Computed values

When La3NdNi2Ti2O12 [P-1] is calculated with r²SCAN+U, the bulk modulus B_0 is 166 GPa.

When Mg3Al4C4S [R-3m] is calculated with DFT (r2SCAN), the bulk modulus B_0 is 131 GPa.

We ran DFT (r2SCAN) on LiN3 [Pa-3] and found that its bulk modulus B_0 is 38 GPa. In the lab, LiN3 (C2/m) shows a bulk modulus of 19.1 GPa (equation of state).

We ran DFT (r2SCAN) on Lu4Cu3ZnSn4 [P-43m] and found that its bulk modulus B_0 is 85 GPa.

We ran DFT (r2SCAN) on Na2LiMg2In3 [P-4m2] and found that its bulk modulus B_0 is 33 GPa.

When DyMgNi4 [F-43m] is calculated with DFT (r2SCAN), the bulk modulus B_0 is 137 GPa.

When Nb2RuS6 [Cm] is calculated with DFT (r2SCAN), the bulk modulus B_0 is 38 GPa.

When SrCaZnP2 [Cmc21] is calculated with DFT (r2SCAN), the bulk modulus B_0 is 45 GPa.

When LaCoSb2 [P4/nmm] is calculated with DFT (LDA), the bulk modulus B_0 is 83 GPa.

When Rb12Th6Se19 [Cm] is calculated with r²SCAN+rVV10, the bulk modulus B_0 is 29 GPa.

We ran DFT (r2SCAN) on LiTi6C5O2 [R-3m] and found that its bulk modulus B_0 is 207 GPa.

When Mg2PbBi2 [P-3m1] is calculated with r²SCAN+rVV10, the bulk modulus B_0 is 43 GPa.

We ran DFT (r2SCAN) on TaCo4Ga3 [R-3m] and found that its bulk modulus B_0 is 190 GPa.

When Cs2HgSiTe4 [Fddd] is calculated with r²SCAN+rVV10, the bulk modulus B_0 is 13 GPa.

We ran DFT (r2SCAN) on Hf2ZnGe2As2 [P-4m2] and found that its bulk modulus B_0 is 107 GPa.

We ran DFT (r2SCAN) on Ca2InGa2GeSi2O12F [P21/m] and found that its bulk modulus B_0 is 117 GPa.

When Cs4Mg3Br2Cl8 [Cmce] is calculated with DFT (r2SCAN), the bulk modulus B_0 is 18 GPa.

We ran r²SCAN+rVV10 on hexagonal antiperovskite Ba3SbN [P63/mmc] and found that its bulk modulus B_0 is 31 GPa.

We ran DFT (r2SCAN) on Lu3ZrN4 [C2/m] and found that its bulk modulus B_0 is 208 GPa.

When Ca5Si2N6 [C2/m] is calculated with DFT (r2SCAN), the bulk modulus B_0 is 104 GPa.

We ran DFT (r2SCAN) on Cr2Co4Ga7 [R-3m] and found that its bulk modulus B_0 is 136 GPa.

We ran DFT (r2SCAN) on Sc3CN [P3m1] and found that its bulk modulus B_0 is 112 GPa.

We ran DFT (r2SCAN) on Y4Si3H4Br4F10 [P-1] and found that its bulk modulus B_0 is 19 GPa.

We ran DFT (r2SCAN) on MgCu9Sn2 [P-4m2] and found that its bulk modulus B_0 is 123 GPa.

When NbTcN [P4/nmm] is calculated with DFT (r2SCAN), the bulk modulus B_0 is 316 GPa.

When Sc3SnB [Pm-3m] is calculated with DFT (r2SCAN), the bulk modulus B_0 is 88 GPa.

We ran r²SCAN+rVV10 on Zn2SiO4-III [Pnma] and found that its bulk modulus B_0 is 83 GPa.

We ran DFT (r2SCAN) on Tc3N [P-6m2] and found that its bulk modulus B_0 is 356 GPa.

When Ba3SrGa3Al3O12Te [R3] is calculated with DFT (r2SCAN), the bulk modulus B_0 is 80 GPa.

We ran r²SCAN+rVV10 on B1 CaPo and found that its bulk modulus B_0 is 37 GPa.

We ran DFT (r2SCAN) on Li2BaY2Sc2Te6 [R-3m] and found that its bulk modulus B_0 is 49 GPa.

When LuIrPt2Si [P4mm] is calculated with DFT (PBEsol), the bulk modulus B_0 is 173 GPa.